Computed values

At the hybrid DFT (HSE06) level, GaAlNAs [Pmn2₁, #31] shows an atomic volume of 16.1 Å^3/atom. At the TPSS level, SnCu [R3̄m, #166] shows an atomic volume of 18.5 Å^3/atom. In the lab, SnCu (P63/mmc) shows a volume of 19.33 Å³/atom (diffraction). At the r²SCAN+SOC level, HfScIn [P4/nmm, #129] shows an atomic volume of 23.6 Å^3/atom. According to PET-OMat-S (machine-learned potential), Na₂InGaSe₄ [I4̄, #82] (P = 0.5 GPa) has an atomic volume of 29.1 Å^3/atom. According to hybrid DFT (HSE06), CrGa₄ [Im3̄m, #229] has an atomic volume of 17.6 Å^3/atom. At the DFT-PBEsol level, ZnTe shows an atomic volume of 27.9 Å^3/atom. When it is measured, the volume is 28.08 Å³/atom (diffraction). At the WC level, 2H-Ag shows an atomic volume of 16.8 Å^3/atom. When it is measured, the volume is 17.81 Å³/atom (diffraction). According to optB88-vdW, WAlS₄ [Cmmm, #65] has an atomic volume of 19.3 Å^3/atom. At the DFT (r2SCAN) level, BeCN₂ [I4̄2d, #122] shows an atomic volume of 9.4 Å^3/atom. At the DFT (r2SCAN) level, MoIr₅ [Cmmm, #65] (P = 16 GPa) shows an atomic volume of 13.8 Å^3/atom. At the PET-OMAD-S (machine-learned potential) level, Ca2La2AlGa3Si4 [Cm] shows an atomic volume of 21.7 Å^3/atom. According to SevenNet-0 (machine-learned potential), beta-MoGe₂ (under uniaxial strain of -1.6% in the [001] direction) has an atomic volume of 15.4 Å^3/atom. As measured, unstrained MoGe2 (Pnma) has a volume of 15.65 Å³/atom (diffraction). According to SCAN, AlB2-type YB2 [P6/mmm] has an atomic volume of 12.1 Å^3/atom. Measurements on it find a volume of 11.98 Å³/atom (diffraction). According to optB88-vdW, W₂RuPt [Pmmm, #47] has an atomic volume of 15.3 Å^3/atom. According to PET-OMat-S+D3(BJ) (machine-learned potential), Ga₂Al₃P₅ [R3m, #160] has an atomic volume of 20.2 Å^3/atom. According to GFN1-xTB (tight binding), GeSi₂ [Imma, #74] (P = 2 GPa) has an atomic volume of 22.2 Å^3/atom. According to r²SCAN-L, V6In2N [Fm-3m] has an atomic volume of 13.9 Å^3/atom. According to r²SCAN+D4, Al2B3N5 [I-4m2] (at 4 GPa) has an atomic volume of 7.4 Å^3/atom. According to OFR2, SnPb₃S₈ [R3̄, #148] has an atomic volume of 26.5 Å^3/atom. According to PET-OMAD-S (machine-learned potential), VMo [P4/nmm, #129] (4/4 SL) has an atomic volume of 14.2 Å^3/atom. At the PET-MAD-S 1.6 (machine-learned potential) level, ScInAl₂N₄ [P2/m, #10] shows an atomic volume of 10.0 Å^3/atom. According to rigid-ion Morse (force field), ZnSiO₃ ilmenite (P = 10 GPa) has an atomic volume of 8.7 Å^3/atom. As measured, ZnSiO3 (C2/c) at ambient pressure has a volume of 11.05 Å³/atom (diffraction). At the DFT (r2SCAN) level, Cs₂H₂FCl₃ [Fmm2, #42] shows an atomic volume of 28.1 Å^3/atom. According to HSE12, CuV2Te4 [C2/m] has an atomic volume of 24.1 Å^3/atom. According to WC, BaSiSe₃ [C2/m, #12] has an atomic volume of 27.9 Å^3/atom. At the DFT-PBEsol level, WRuAg₂ [Ama2, #40] shows an atomic volume of 15.7 Å^3/atom. At the PBEsol+D3 level, Ca₂AgCuP₂ [P6̄m2, #187] shows an atomic volume of 18.6 Å^3/atom. According to DFT (r2SCAN), Zr₂AuAg [Cmmm, #65] has an atomic volume of 19.5 Å^3/atom. At the r²SCAN+D3(BJ) level, Sr₂AgZn [Amm2, #38] shows an atomic volume of 30.8 Å^3/atom. At the DFT-PBEsol level, CdSiF₆ [R3̄, #148] shows an atomic volume of 12.7 Å^3/atom. At the DFT (r2SCAN) level, Cd6HgS6Se [R3m] shows an atomic volume of 25.9 Å^3/atom. At the PET-OMAD-S (machine-learned potential) level, Hf₃TaN [Pm3̄m, #221] shows an atomic volume of 17.1 Å^3/atom.